| crystal | symmetry | system | theory | remark | result | experimental value |
|---|---|---|---|---|---|---|
| trigonal Ti2AgAl3 | P3m1 | Mn_Ti (site 2 of 2), on 1 of 8 sublattice sites | DFT-PBEsol | - | ΔE_sub 0.44 eV | - |
| orthorhombic In2Al5GaSb2As6 | Fmm2 | - | DFT-r2SCAN | - | formation energy per atom -0.44 eV/atom | - |
| V2CdCl6 | C2/m | - | r²SCAN+rVV10 | not the ground state | mean interlayer spacing ⟨d⟩ 5.763 angstrom | - |
| monoclinic HfZr7N8 | C2/m | Se_N (site 4 of 4), on 1 of 24 sublattice sites | DFT-r2SCAN | doubtful | ΔE_sub 4.03 eV | - |
| tetragonal Cs5AuO2Se | P4/mmm | Pb_Au, on 1 of 4 sublattice sites | r²SCAN+rVV10 | - | M_tot per cell 1 μ_B; largest single-site spin moment (m_max) 0.052 μ_B | - |
| monoclinic HfZrCl8 | P2 | - | r²SCAN+D3(BJ) | - | enthalpy of mixing ΔH_mix from the P2/c end members ZrCl4 and HfCl4 -0.111 meV atom⁻¹ | - |
| monoclinic GdCoBC | Cc | - | DFT-PBEsol | - | mass per unit volume 7.896 g/cm3; average nearest-neighbor distance ⟨dNN⟩ 1.872 angstrom; unit-cell parameter a 5.285 angstrom; lattice parameter b 5.280 angstrom; c-axis lattice parameter 7.315 angstrom; lattice angle β of the conventional cell 99.96 deg | - |
| rhombohedral Sc2SbTe (11-20) surface | R-3m | thickness t = 6.2 Å | DFT-PBEsol | - | average DOS within approximately ±0.2 eV of the Fermi level 0.592 states/eV per atom | - |
| lautite (CuAsS) | Pnma | Sn substituting for As, 1 in 16 | DFT-r2SCAN | - | ΔE_sub -0.09 eV | - |
| tetragonal Ag2SiAs2 (110) surface | I-42d | thickness t = 7.2 Å | sX-LDA | - | EA 4.13 eV | - |
| orthorhombic RhPd2Pt6 | Immm | - | DFT-HSE06 | - | average DOS within approximately ±0.4 eV of the Fermi level 1.242 states/eV per atom; enthalpy of mixing ΔH_mix from the I4/mmm end members RhPt8 and RhPd8 -11.03 meV atom⁻¹ | - |
| ZrCo4Au | F-43m | neutral Co-on-Au antisite, 24-atom cell | AM05 | - | average DOS within approximately ±0.4 eV of the Fermi level 1.365 states/eV per atom; spin polarisation near the Fermi level -68.43 %; M_tot per cell 21.56 μ_B; largest single-site spin moment (m_max) 1.744 μ_B | - |
| monoclinic Tl5Br4I (110) surface | C2/m | thickness t = 8.9 Å | DFT-HSE06 | - | calculated energy gap 3.53 eV | - |
| trigonal MgCdZnSe3 (11-20) surface | P3m1 | thickness t = 8.3 Å | DFT-HSE06 | - | surface energy 0.35 J/m2 | - |
| monoclinic SrRhBi (010) surface | P21/m | thickness t = 11.3 Å | optB88-vdW | doubtful: it includes the strain energy of another functional's geometry | surface energy 0.99 J/m2 | - |
| tetragonal Cd3Hg2S4Se | I-4m2 | - | PET-MAD-S 1.6+D3(BJ) (machine-learned potential) | - | GH 13.23 GPa; E_Hill 36.90 GPa; elastic stiffness c11 81.42 GPa; elastic stiffness c12 39.81 GPa; elastic stiffness c13 53.77 GPa; elastic stiffness c33 66.84 GPa | - |
| triclinic V4O2HF7 | P1 | - | DFT-PBEsol | - | formation energy per atom -2.37 eV/atom | - |
| monoclinic MoRu (100) surface | C2 | thickness t = 14.0 Å | DFT-PBEsol | - | surface energy 3.08 J/m2 | - |
| RhCo8S8 | I4/mmm | - | DFT-PBEsol | - | average DOS within approximately ±0.4 eV of the Fermi level 0.417 states/eV per atom | - |
| rhombohedral NaLa2FeO6 | R-3 | Co_Fe, on 1 of 4 sublattice sites | DFT-HSE06 | doubtful | calculated maximum gap around the Fermi energy 2.081 eV | - |
| orthorhombic Pd2Al | Pnma | Pt_Pd (site 2 of 2), on 1 of 16 sublattice sites | DFT-PBEsol | - | average DOS within approximately ±0.4 eV of the Fermi level 0.357 states/eV per atom | - |
| beta′-MoO3 | - | Si_Mo (4-fold site), on 1 of 8 sublattice sites | DD-r²SCANH | - | calculated maximum gap around the Fermi energy 2.455 eV; calculated energy gap between occupied and unoccupied states 2.455 eV; M_tot per cell 2 μ_B; largest single-site spin moment (m_max) 0.791 μ_B | undoped MoO3 (Pnma): band gap 2.8 eV (powder, diffuse reflectance) |
| Zr3W3Al2C4 | P3m1 | Ti substituting for Zr (site 2 of 3), 1 in 12 | DFT-r2SCAN | - | average DOS within approximately ±0.4 eV of the Fermi level 0.399 states/eV per atom | - |
| trigonal MgZn3Se3Te | P3m1 | - | DFT-HSE06 | - | unit-cell parameter a 4.152 angstrom; c-axis lattice parameter 13.62 angstrom | - |
| orthorhombic Ba2SrAg (100) surface | Pnma | thickness t = 12.7 Å | MACE-MPA-0 (machine-learned potential) | - | surface energy 0.33 J/m2 | - |
| tetragonal Ti2NbAl5 (100) surface | I4/mmm | thickness t = 9.8 Å | DFT-PBEsol | - | average DOS within approximately ±0.2 eV of the Fermi level 0.654 states/eV per atom | - |
| Ca3LaAu4 | Im-3m | neutral Au vacancy, 32-atom cell, from the pure elements | MACE-MPA-0 (machine-learned potential) | - | E_form 1.55 eV | - |
| Cd4HgS4Te | Imm2 | - | DFT-r2SCAN | - | calculated energy gap 0.65 eV | - |
| tetragonal YCuOSe | P4/nmm | - | DFT-PBEsol | - | lowest optical phonon frequency at Γ (imaginary shown as negative) 62.65 cm^-1 | - |
| O1-NiO2 | P-3m1 | - | HSE06+D3(BJ) | - | calculated maximum gap around the Fermi energy 2.473 eV; calculated energy gap between occupied and unoccupied states 2.473 eV | - |
| orthorhombic NbRh5 (100) surface | Cmmm | thickness t = 3.8 Å | DFT-r2SCAN | - | surface energy 2.73 J/m2 | - |
| monoclinic SnGeSSe | P21/m | sheet, 2 ML | r²SCAN+rVV10 | - | ionization energy 4.95 eV | - |